Simulation summary

HfWO4 (I-4m2) | LDA | DOS within ~0.2 eV of E_F: 0.395 states/eV per atom
Heusler Ni2MnSn | PBEsol | DOS within ~0.2 eV of E_F: 0.656 states/eV per atom | mean carrier speed at the Fermi energy: 4.452 10⁵ m/s | near-E_F spin polarization: -25.81 % | largest atomic spin magnetic moment: 3.444 Bohr magnetons
C11b NbSi2 | RPBE | DOS within ~0.2 eV of E_F: 0.312 states/eV per atom | mean carrier speed at the Fermi energy: 6.763 10⁵ m/s
β-Ti3Au (Pm-3n) | WC | DOS within ~0.2 eV of E_F: 0.971 states/eV per atom
RuTiS4 (Cmmm), at 5 GPa | r2SCAN | DOS within ~0.2 eV of E_F: 0.556 states/eV per atom
WC-type HfN | revPBE | DOS within ~0.2 eV of E_F: 0.748 states/eV per atom
Zr2CN (R-3m, #166), -1.5% biaxial strain in the (0001) plane | r2SCAN | DOS within ~0.2 eV of E_F: 0.239 states/eV per atom | mean carrier speed at the Fermi energy: 8.588 10⁵ m/s
rocksalt SnSb, +1% uniaxial strain along [111] | LDA (remark: doubtful: the k-mesh, or the interpolation on it, may be too coarse) | DOS within ~0.2 eV of E_F: 0.420 states/eV per atom | mean carrier speed at the Fermi energy: 14.02 10⁵ m/s
Cu (Fm-3m) | PBEsol | DOS within ~0.2 eV of E_F: 0.298 states/eV per atom | mean carrier speed at the Fermi energy: 10.94 10⁵ m/s | modulus of rigidity (Hill average): 58.55 GPa | Hill-averaged Young's modulus: 157.2 GPa | elastic stiffness constant C11: 205.7 GPa | elastic stiffness constant C12: 145.9 GPa [observed: shear modulus = 48.3 GPa (fcc), Young's modulus = 129.8 GPa (fcc), C11 = 168 GPa (single crystal, 300 K), C12 = 123 GPa (fcc, single crystal, 298 K)]
Co (Im-3m) | RPBE | DOS within ~0.2 eV of E_F: 1.480 states/eV per atom | mean carrier speed at the Fermi energy: 3.313 10⁵ m/s | near-E_F spin polarization: -79.67 % | largest atomic spin magnetic moment: 1.861 Bohr magnetons [observed: Co (Im-3m): ordered moment = 1.7 μB (film, for Co)]
CsCl-type RhIn (Pm-3m, #221) | PBE | DOS within ~0.2 eV of E_F: 0.575 states/eV per atom | mean carrier speed at the Fermi energy: 3.765 10⁵ m/s
ordered Ta0.5Nb0.5P (Pmm2, #25), +2% uniaxial strain along [010], other dimensions held | PBEsol (remark: doubtful) | DOS within ~0.2 eV of E_F: 0.105 states/eV per atom
Ag | revPBE (remark: doubtful) | DOS within ~0.2 eV of E_F: 0.259 states/eV per atom | mean carrier speed at the Fermi energy: 14.41 10⁵ m/s
CdI2-type TiTe2, +2% biaxial strain in the (0001) plane | LDA | DOS within ~0.2 eV of E_F: 0.488 states/eV per atom | mean carrier speed at the Fermi energy: 4.111 10⁵ m/s | strain-induced change in total energy: 6.816 meV/atom | avg. in-plane stress (+ = tension): 2.152 GPa
WAlN2 (P3m1), -1.2% biaxial strain in the (0001) plane | AM05 | DOS within ~0.2 eV of E_F: 0.647 states/eV per atom | mean carrier speed at the Fermi energy: 2.495 10⁵ m/s | strain-induced change in total energy: 4.828 meV/atom | avg. in-plane stress (+ = tension): -5.850 GPa
GdCuSb2 (P4/nmm, #129), -1.5% biaxial strain in the (100) plane | PBE | DOS within ~0.2 eV of E_F: 0.366 states/eV per atom | near-E_F spin polarization: -14.98 % | largest atomic spin magnetic moment: 6.744 Bohr magnetons | strain-induced change in total energy: 3.756 meV/atom | avg. in-plane stress (+ = tension): -1.662 GPa
Ta2NbAl6 (C222, #21) | revPBE | DOS within ~0.2 eV of E_F: 0.712 states/eV per atom
Re3B (Cmcm), -0.75% biaxial strain in the (001) plane | r2SCAN | DOS within ~0.2 eV of E_F: 0.546 states/eV per atom | strain-induced change in total energy: 2.567 meV/atom | avg. in-plane stress (+ = tension): -4.415 GPa
ZrPtAs2Cl2 (P2/m, #10), at 4.5 GPa | PBE | DOS within ~0.2 eV of E_F: 0.374 states/eV per atom
B11 TiAg | rVV10 | DOS within ~0.2 eV of E_F: 0.516 states/eV per atom | mean carrier speed at the Fermi energy: 3.772 10⁵ m/s
Ni3Pd (Fm-3m, #225) | LDA | DOS within ~0.2 eV of E_F: 1.856 states/eV per atom | mean carrier speed at the Fermi energy: 2.101 10⁵ m/s | near-E_F spin polarization: -55.27 % | largest atomic spin magnetic moment: 0.594 Bohr magnetons
HfAl (P4/mmm, #123) | PBEsol+SOC | DOS within ~0.2 eV of E_F: 0.736 states/eV per atom | mean carrier speed at the Fermi energy: 5.063 10⁵ m/s
Ga3NAs2 (P3m1) | r2SCAN | DOS within ~0.2 eV of E_F: 0.091 states/eV per atom
HfFe5Sn2Ge2 (Cm), +3% biaxial strain in the (100) plane | PBE | DOS within ~0.2 eV of E_F: 0.743 states/eV per atom | near-E_F spin polarization: -30.11 % | largest atomic spin magnetic moment: 2.503 Bohr magnetons | strain-induced change in total energy: 18.64 meV/atom | avg. in-plane stress (+ = tension): 5.552 GPa
ordered Ta0.5Nb0.5N (P-6m2, #187), +2% biaxial strain in the (11-20) plane | PBE | DOS within ~0.2 eV of E_F: 0.190 states/eV per atom | mean carrier speed at the Fermi energy: 3.971 10⁵ m/s | strain-induced change in total energy: 16.89 meV/atom | avg. in-plane stress (+ = tension): 12.37 GPa
NbMoS3Se, two-dimensional crystal, +1.5% uniaxial strain along a shortest lattice vector | PBE | DOS within ~0.2 eV of E_F: 0.454 states/eV per atom | strain-induced change in total energy: 2.239 meV/atom | uniaxial stress as force per unit width (positive for tension): 1.473 N/m
Ti3NbSi2Ge2 (Pmmm, #47), at 4 GPa | r2SCAN | DOS within ~0.2 eV of E_F: 0.526 states/eV per atom
1T-TiSe2 | PBEsol | DOS within ~0.2 eV of E_F: 0.313 states/eV per atom | mean carrier speed at the Fermi energy: 3.948 10⁵ m/s
TaGe2Sb (R3m, #160), +3% biaxial strain in the (0001) plane | revPBE | DOS within ~0.2 eV of E_F: 0.564 states/eV per atom | mean carrier speed at the Fermi energy: 3.315 10⁵ m/s
AuAgGa2 (Fm-3m, #225), on the lattice of AuScGa2 | LDA+SOC | DOS within ~0.2 eV of E_F: 0.366 states/eV per atom | mean carrier speed at the Fermi energy: 10.96 10⁵ m/s
GeVCSn (R3m, #160) | LDA | DOS within ~0.2 eV of E_F: 0.587 states/eV per atom | mean carrier speed at the Fermi energy: 5.255 10⁵ m/s
Ag5CuBi2 (Pmm2, #25) | LDA | DOS within ~0.2 eV of E_F: 0.390 states/eV per atom